DFT results

| crystal | space group | system | theory | remark | result | measured |
|---|---|---|---|---|---|---|
| B2 YIr | - | - | r2SCAN+D3 | in its own antiferromagnetic order | magnetic moment 0.0 μB/atom | - |
| C15 HfV2 | Fd-3m | - | MS2 | - | average volume per atom 16 Å³ per atom | volume = 16.97 Å³/atom (diffraction) |
| rhombohedral InF3 | R-3c, #167 | - | optB88-vdW | - | average volume per atom 14 Å³ per atom | volume = 15.19 Å³/atom (diffraction) |
| triclinic AgBiP2S6 | P-1, #2 | structure relaxed with r2SCAN+rVV10 | evGW0 | - | theoretical bandgap energy 2.2 eV | band gap = 1.7 eV (powder, 295 K, diffuse reflectance) |
| Na2In2SiS6 | Cc | on the r2SCAN structure | DD-RSH-CAM with spin-orbit coupling | - | theoretical minimum direct band gap 4.45 eV | band gap = 3.27 eV (monoclinic) |
| K | Im-3m | - | r2SCAN+D4 | - | shear modulus (isotropic average) 1.30 GPa; isotropic modulus of elasticity E 3.47 GPa; effective isotropic Poisson ratio 0.336; elastic modulus C11 4.1 GPa; elastic modulus C12 3.2 GPa; elastic modulus C13 3.2 GPa | shear modulus = 1.3 GPa (bcc), Young's modulus = 3.53 GPa (bcc), Poisson's ratio = 0.35 (bcc), C11 = 3.715 GPa (single crystal), C12 = 3.3 GPa (single crystal) |
| monoclinic Zn2MoO4(SeO3) | P21, #4 | - | HSE06+D3 | D3 may have made this false | theoretical bandgap energy 5.4 eV | - |
| Pb3O4 | P42/mbc | on the r2SCAN structure | r2SCAN with independent particles and HSE06's gap, where absorption reaches 1 per μm | by direct transitions alone, 0.09 eV above the indirect gap | theoretical optical band gap energy 2.18 eV | band gap = 2.14 eV (red lead) |
| CaNb2O6 | Pbcn | - | B3LYP | - | formation energy per atom -3.2 eV per atom | formation enthalpy = -2675.2 kJ/mol (298 K) |
| CaFe4Sb12 skutterudite | - | - | r2SCAN+D3 | in its own antiferromagnetic order | magnetic moment 0.0 μB/atom | - |
| Cu3Mg(OH)6Cl2 | P-3m1 | - | PBE+D3 | - | average volume per atom 11 Å³ per atom | volume = 10.88 Å³/atom (293 K, diffraction) |
| gamma′-Fe4N | - | - | optB88-vdW | - | local spin moment on Fe 2.95 μ_B | ordered moment = 2.98 μB (fcc, for Fe, 300 K, one of two Fe sublattices) |